Calculated properties

When monoclinic KTaO3 (potassium metatantalate) (C2/m, monoclinic) is calculated with SevenNet-l3i5 (machine-learned potential), the volume is 16.3 Å³ per atom. As measured, KTaO3 (Pm-3m) has a volume of 12.69 Å³/atom (298 K, diffraction).